DFT results

compound & symmetry & system & method & remark & magnetic moment [μB/atom] & measured \\
\hline
FeCoF$_{4}$ & Cmmm, no. 65 & -2.4% strain applied along the [010] axis & SCAN & - & 0.17 & - \\
Fe3Co2Ni & P2/m & - & DFT (LDA) & - & 2.05 & - \\
RuFe$_{2}$Pd & P4/mmm, no. 123 & +1.5% (100) biaxial strain & WC & not the ground state & 1.68 & - \\
tetrataenite (FeNi) & - & - & DFT-PBEsol & - & 1.57 & Fe0.5Ni0.5 (alloy, Fm-3m): saturation moment per atom = 1.69 μB (experimental value quoted from Swartzendruber et al.) \\
FeCoPdNi & Pmmm, no. 47 & - & DFT (r2SCAN) & - & 1.45 & Fe0.25Co0.25Ni0.25Pd0.25 (alloy, Fm-3m): saturation moment per atom = 1.478 μB (magnetization isotherm at 50 K) \\
CuZnO$_{2}$ & Cm, no. 8 & - & BLYP & - & 0.00 & - \\
Mn$_{3}$Co$_{4}$CdO$_{12}$ & Im$\bar{3}$, no. 204 & - & DFT (r2SCAN) & - & 0.95 & - \\
KCoF3 & P4/mmm & at 4.5 GPa & DFT (LDA) & - & 0.00 & - \\
Fe$_{2}$PtNi$_{5}$ & P4/mmm, no. 123 & +0.5% strain applied along the [001] axis & DFT-PBEsol & - & 1.17 & - \\
spinel LiV$_{2}$O$_{4}$ & - & - & DFT (LDA) & - & 0.25 & - \\
BaNi$_{2}$PAs & P4mm, no. 99 & AFM, alternating (001) planes & rVV10 & - & 0.00 & - \\
ordered FeCo$_{2}$In$_{0.5}$Al$_{0.5}$ & R$\bar{3}$m, no. 166 & +3.6% (0001) biaxial strain, out-of-plane dimension fixed & r2SCAN+rVV10 & - & 1.35 & - \\
MnPO3 & C2/m & - & r2SCAN0 & - & 0.00 & - \\
W$_{2}$RhCoAl$_{4}$ & R$\bar{3}$m, no. 166 & at a pressure of 12 GPa & DFT-PBE & - & 0.34 & - \\
MnCl2 & C2/m & +1.5% shear strain between [010] and [100] & DFT (LDA) & - & 0.00 & - \\
LaFe3B4O12 & R32 & +0.75% biaxial strain in the (0001) plane & DFT-PBEsol & not the ground state & 0.75 & - \\
C15 YFe$_{2}$ & - & - & RPBE & - & 1.10 & saturation moment per atom = 0.967 μB (cubic, magnetization) \\
Ruddlesden-Popper Sr$_{3}$Mn$_{2}$O$_{7}$ & - & - & DFT (r2SCAN) & - & 0.50 & - \\
Mn$_{2}$TeO$_{4}$ & P2$_{1}$/c, no. 14 & - & DFT (r2SCAN) & - & 0.00 & - \\
MnNiTe$_{2}$ & P$\bar{3}$m1, no. 164 & - & DFT-PBEsol & - & 0.82 & - \\
LaNi$_{8}$Zn$_{3}$ & I4$_{1}$/amd, no. 141 & - & DFT-PBE & - & 0.00 & - \\
CoAgAl2 & P4/mmm & -3% biaxial strain in the (001) plane, other dimensions held & DFT-PBEsol & - & 0.10 & - \\
Na$_{2}$Li$_{2}$VO$_{4}$ & Cmcm, no. 63 & - & DFT (r2SCAN) & - & 0.11 & - \\
TiCd2 & P63/mmc & - & DFT-PBE & doubtful & 0.49 & - \\